MoAl5 intermetallic (space group P321) / r²SCAN+rVV10 / volume 15.1 Å³ per atom; vs experiment: volume 15.45 Å³/atom (diffraction)
BaCoO8Se2 (space group R-3), FM configuration / LDA+U / volume 12.8 Å³ per atom
PtFe5 (space group C2/m), spins ferromagnetic / PBEsol / volume 12.0 Å³ per atom
Ti5Ni3Pd3Al intermetallic (space group Imm2), under 12 GPa pressure / EAM (force field) (remark: doubtful: it relaxed to a cell whose proportions differ from the given one's by over 8%) / volume 14.2 Å³ per atom
Au5Ge6Pd3Sn2Sr4 (space group Fmm2) / r²SCAN / volume 21.7 Å³ per atom
Hg3S2Se2Zn (space group P3m1), uniaxial [1-100] strain of +0.5% / LDA / volume 24.8 Å³ per atom
titanium niobium antimonide (TiNbSb) (space group I4/mmm) / HSEsol+SOC / volume 18.7 Å³ per atom
hafnium tin oxide (Hf2SnO) (space group Fdd2), under 8 GPa pressure / r²SCAN / volume 17.3 Å³ per atom
Pb2SSe7Sn6 (space group Cm), biaxial ε∥ = -1%, (010) plane / rev-vdW-DF2 / volume 26.8 Å³ per atom
NbSTe (space group Cm) / rVV10 / volume 24.4 Å³ per atom
ZnCd3S4 (space group I-42m) / r²SCAN / volume 23.8 Å³ per atom
sulfur dioxide (SO2) (space group P21), under 1.5 GPa pressure / HSE06+D3 / volume 16.7 Å³ per atom; vs experiment: SO2 (Aea2) at ambient pressure: volume 18.45 Å³/atom (143 K, diffraction)
USiS (space group P4/nmm) / rVV10 / volume 19.9 Å³ per atom; vs experiment: volume 19.59 Å³/atom (diffraction)
anatase TiO2 (space group I41/amd), -1% uniaxial strain along [100] / LAK / volume 11.7 Å³ per atom; vs experiment: unstrained TiO2 (I41/amd): volume 11.37 Å³/atom (298 K, diffraction)
LaCoSn6 intermetallic (space group P4/mmm), under 0.5 GPa pressure / HSE06 / volume 25.9 Å³ per atom
MnPtNi2 intermetallic (space group P4/mmm) / PBEsol / volume 12.1 Å³ per atom
sodium barium lanthanum bromide (NaBaLaBr6) (space group P3), biaxial ε∥ = +0.5%, (0001) plane / HSE06 / volume 31.0 Å³ per atom
manganese boride (Mn5B2) (space group C2/c) / PBEsol / volume 9.1 Å³ per atom
titanium manganese telluride (TiMnTe8) (space group P422) / LDA / volume 27.9 Å³ per atom
Li7Ni2 intermetallic (space group P-31m) / HSE06 / volume 14.6 Å³ per atom
IrIn2 intermetallic (space group Fddd), biaxial ε∥ = +1.5%, (001) plane / PET-MAD-S 1.6 (machine-learned potential) / volume 20.5 Å³ per atom
Bi2O7Si2 (space group C2/m), biaxial ε∥ = +0.5%, (001) plane / HSE06 / volume 14.0 Å³ per atom
Ag2BaSe2SiTe2 (space group Fmm2) / SOGGA / volume 27.3 Å³ per atom
Sc4As2Se3 (space group C2/m), +1.5% uniaxial strain along [010] / MACE-MPA-0+D3(BJ) (machine-learned potential) / volume 21.8 Å³ per atom
cadmium mercury sulfide (Cd2HgS3) (space group P3m1) / LDA / volume 24.1 Å³ per atom
ditantalum nitride (Ta2N) (space group P-31m), biaxial ε∥ = +1.5%, (0001) plane / PET-OMat-S (machine-learned potential) / volume 13.7 Å³ per atom
Ge5Si7C4 (space group Pm) / PBEsol / volume 15.5 Å³ per atom
La2Zn5Al3 intermetallic (space group P-4m2), under 4.5 GPa pressure / r²SCAN / volume 18.9 Å³ per atom
lanthanum platinum lead silicide (LaPtPb2Si) (space group I4mm) / r²SCAN / volume 24.8 Å³ per atom
Ga2Se2Te (space group R3m) / LDA / volume 22.7 Å³ per atom; vs experiment: Ga2Se2Te (I41md): volume 28.26 Å³/atom (diffraction)
Mo2N (space group P42/mnm) / r²SCAN / volume 12.4 Å³ per atom; vs experiment: Mo2N (I41/amd): volume 11.76 Å³/atom (diffraction)
HfMn2As2 (space group I4/mmm), +1% biaxial strain in the (110) plane / HSE06 (remark: doubtful: the run may have ended in a false, metastable or unconverged electronic or spin state) / volume 14.5 Å³ per atom